Formula & Space group & Case & measured & Method & Remark & Highest optical phonon frequency at Γ [cm-1] \\
\hline
Cd$_{4}$Pb$_{2}$Se$_{3}$STe$_{2}$ & C2, #5 & - & - & r2SCAN & without LO-TO splitting & 249 \\
TaNb2AlB8 & P6/mmm & - & - & PET-OMAD-S (machine-learned potential) & without LO-TO splitting & 852 \\
half-Heusler TiIrAs & F-43m & at 4 GPa & - & LDA & without LO-TO splitting & 264 \\
AgSO$_{4}$ (silver(II) sulfate) & I-4, #82 & - & AgSO4 (beta, monoclinic CuSO4-related, P21/c): highest zone-centre phonon 1184 cm⁻¹ (powder, Raman spectroscopy) & MACE-MPA-0 (machine-learned potential) & doubtful: it relaxed to a cell whose proportions differ from the given one's by over 8%; without LO-TO splitting & 914 \\